Computed values

Within DFT (r2SCAN), Na$_2$PtC$_2$ [P$\bar{3}$m1] is found to have a mean atomic volume of 18.1 Å³ per atom.
CuZr [Cm] (-1% biaxial strain in the (010) plane) was studied in PET-OMAD-S (machine-learned potential), where its mean atomic volume equals 16.7 Å³ per atom.
Within DFT-LDA, Pb2ZrTiO6 [P4mm] is found to have a mean atomic volume of 13.0 Å³ per atom.
BSbO4 [I41/amd] was studied in SevenNet-l3i5 (machine-learned potential), where its mean atomic volume equals 9.3 Å³ per atom.
Within rev-vdW-DF2, WMoSe$_2$Te$_2$ [P$\bar{6}$m2] is found to have a mean atomic volume of 22.9 Å³ per atom.
Within LDA+U, Ba$_2$TiPbO$_6$ [Amm2] (+1.5% biaxial strain in the (001) plane) is found to have a mean atomic volume of 14.2 Å³ per atom.
Within DFT (PBEsol), GaAlCO [P3m1] (at 20 GPa) is found to have a mean atomic volume of 10.7 Å³ per atom.
SnGe2S3 [Immm] was studied in WC, where its mean atomic volume equals 21.2 Å³ per atom.
Within PET-MAD-S 1.6 (machine-learned potential), Ge$_5$Si$_9$ [R3m] (-1% biaxial strain in the (10-10) plane) is found to have a mean atomic volume of 20.7 Å³ per atom.
hexagonal α-aluminium sulfide (+2% biaxial strain in the (0001) plane) was studied in DFT (PBE), where its mean atomic volume equals 22.6 Å³ per atom.
CoFe [R-3m] was studied in PET-OMat-S (machine-learned potential), where its mean atomic volume equals 11.3 Å³ per atom. Experiment gives CoFe (Pm-3m) a volume of 11.66 Å³/atom (diffraction).
PbCd$_6$HgSe$_8$ [Pm] (+1.5% biaxial strain in the (001) plane) was studied in DFT-LDA, where its mean atomic volume equals 29.1 Å³ per atom.
nickel diantimonide [Pnnm] was studied in PET-MAD-S 1.6 (machine-learned potential), where its mean atomic volume equals 21.2 Å³ per atom. Measurements on NiSb2 (Pnnm) find a volume of 19.00 Å³/atom (diffraction).
Within SevenNet-0 (machine-learned potential), NbHfO4 [#14] is found to have a mean atomic volume of 12.6 Å³ per atom.
Pb$_3$ZrTi$_2$O$_9$ [Pm] was studied in DFT (PBEsol), where its mean atomic volume equals 13.2 Å³ per atom.
Cs2SnBr6 [Fm-3m] was studied in DFT (r2SCAN), where its mean atomic volume equals 36.7 Å³ per atom.